Computed values

As measured, HfIr (phase not stated) has a formation enthalpy of -196.1 kJ/mol (crystal structure not reported). With PBEsol+SOC, we obtain for HfIr (space group P4/mmm) an E_f of -0.86 eV per atom.
Calculations on Ti8CN (space group Fm-3m) with SevenNet-l3i5 (machine-learned potential) yield an E_f of -0.54 eV per atom.
Calculations on ordered In₀.₁₂₅Ga₀.₈₇₅Se₀.₇₅S₀.₂₅ (space group P3m1, No. 156) (under an applied pressure of 1.5 GPa) with rVV10 yield a lowest ω_opt(Γ) (< 0 if imaginary) of 16.37 cm-1.
With r2SCAN, we obtain for SnGaPdLa (space group R3m, No. 160) (at the lattice parameters of LaPdGaAl) a (ρλ)_ab of 13.16 10⁻¹⁶ Ω m² and a c-axis resistivity–mean free path product of 23.02 10⁻¹⁶ Ω m².
With HSE06, we obtain for SbP₃ (space group R3, No. 146) a computed bandgap energy of 1.38 eV.
With HSE06, we obtain for Mg2HfS3O (space group Cm) a computed bandgap energy of 3.41 eV.
Calculations on GaHf₂Ti (space group P4/mmm, No. 123) (at the lattice parameters of TiNb₂Ga) with PBEsol yield a density of electronic states g(E) within roughly 0.2 eV on either side of the Fermi level of 1.031 states/eV per atom, a directionally averaged bare plasma frequency of 3.904 eV, a ħω_p,ab of 4.014 eV, a ħω_p,c of 3.675 eV, a product of resistivity and electron mean free path, averaged over directions of 10.23 10⁻¹⁶ Ω m² and a (ρλ)_ab of 9.442 10⁻¹⁶ Ω m².
Calculations on LaSeCl (space group Pnma) with GW (G0W0 from HSE06) yield a computed bandgap energy of 2.60 eV.
With SevenNet-l3i5+D3(BJ) (machine-learned potential), we obtain for AgNa₂Br₃ (space group Immm, No. 71) a V/N of 25.0 Å³/atom.
Experimentally, GaAgTe2 (I-42d) has a band gap of 1.32 eV (chalcopyrite, direct). Calculations on chalcopyrite GaAgTe₂ with evGW@r2SCAN yield a computed Eg (direct) of 1.313 eV.
With r2SCAN, we obtain for K2TlTaSe4 (space group I-42m) (-3.6% biaxial strain in the (001) plane) a total energy per atom referenced to zero strain of 12.15 meV/atom and a mean biaxial stress (tension positive) of -1.818 GPa.
With PET-OMat-S (machine-learned potential), we obtain for MgHg3ZnTe5 (space group R3m) (at 1.5 GPa) (remark: without LO-TO splitting) a highest-frequency Γ mode without LO–TO splitting of 266 cm-1.
With TPSS, we obtain for YGaOSe2 (space group P4/nmm) an electron effective mass of 0.83 m_e.
Calculations on ordered Na₀.₅Li₀.₅AuF₄ (space group C2/m, No. 12) with PBE0 yield a computed bandgap energy of 5.02 eV.
With PBEsol, we obtain for Rb2SrSnPbSe4 (space group Cm) an aggregate shear-wave velocity VS of 1.399 km/s and a ΘD (elastic) of 145.0 K.
Experimentally, unstrained Mg3BN3 (P63/mmc) has a volume of 12.46 Å³/atom (diffraction). Calculations on Mg₃BN₃ (space group P4/mmm, No. 123) ((001) plane strained biaxially by +0.8%) with optB88-vdW yield a V/N of 11.1 Å³/atom.
Calculations on Hg5ZnSe2Te4 (space group P3m1) with r2SCAN+SOC yield an E_f of -0.29 eV per atom.
With r2SCAN, we obtain for AgPtBa₆ (space group Amm2, No. 38) a V/N of 47.8 Å³/atom.
Calculations on BaMnGe (space group P4/nmm) (at 1 GPa) with PBEsol yield a net magnetization of 0.75 Bohr magnetons per atom.
When unstrained SnFe3 (P63/mmc) is measured, the ordered moment is 2.2 μB (for Fe, saturation magnetisation). With r2SCAN, we obtain for hexagonal SnFe₃ ((0001) plane strained biaxially by -2.4%) a density of electronic states g(E) within roughly 0.2 eV on either side of the Fermi level of 0.523 states/eV per atom, an electron spin polarization in an energy window around EF of -30.48 %, a largest local magnetic moment (spin contribution) of 2.744 μ_B, a total energy per atom referenced to zero strain of 13.48 meV/atom and a mean biaxial stress (tension positive) of -6.629 GPa.
With r2SCAN, we obtain for Al₂NiMo (space group Fm3̄m, No. 225) ((001) plane strained biaxially by +3%) a V/N of 13.8 Å³/atom.
With r2SCAN, we obtain for AlYF₆ (space group Fm3̄m, No. 225) a cell length a of 7.950 Å, a ρ of 3.039 g/cc and an avg. NN distance rNN of 1.850 Å.
Calculations on ZnAg₂SiSSe₃ (space group Cm, No. 8) ((100) plane strained biaxially by -2.4%) with HSE06 yield a computed bandgap energy of 1.63 eV.
With MS-B86bl, we obtain for AlCu₃S₄ (space group I4̄2m, No. 121) a V/N of 18.2 Å³/atom.
Calculations on ZrAuZn4 (space group P6/mmm) with HSE06 yield a lowest ω_opt(Γ) (< 0 if imaginary) of 63.08 cm-1.
With rVV10, we obtain for W2STe2Se (space group Cm) (remark: doubtful: it relaxed to a cell whose proportions differ from the given one's by over 8%) an orientationally averaged effective hole mass (harmonic average) of 1.041 m_e, a VRH shear modulus G of 31.62 GPa, a Young's modulus (Voigt–Reuss–Hill average) of 77.39 GPa, a maximum phonon frequency at Γ (simulation cell) of 372.4 cm-1, an energy of mixing ΔE_mix (reference states: W₂STe₃ and W₂SSe₃, both in space group P3m1) of 10.36 meV/atom and a Poisson's ratio (Hill) of 0.224.
With PBEsol, we obtain for CoNbSi (space group F4̄3m, No. 216) (remark: doubtful) a static εr of 33.3.
Calculations on MoTiCAs (space group P6₃mc, No. 186) with r2SCAN+SOC yield a V/N of 13.2 Å³/atom.
Calculations on Zn₂OS (space group I4̄2d, No. 122) with MACE-MPA-0 (machine-learned potential) yield a C44 of 51.62 GPa, a Poisson's ratio (Hill) of 0.329, a polycrystalline longitudinal sound velocity of 5.260 km/s, an aggregate shear-wave velocity VS of 2.657 km/s and a ΘD (elastic) of 353.6 K.
With r2SCAN, we obtain for L21 AlCo₂Ta (ε_[110] = -2.25%, uniaxial) a lowest ω_opt(Γ) (< 0 if imaginary) of 202.0 cm-1.
With PBEsol, we obtain for Ga₂Cu₂ZrLa (space group P6̄m2, No. 187) an E_f of -0.48 eV per atom.
With HSE06, we obtain for In2Au3Sb5 (space group R3m) an E_f of 0.09 eV per atom.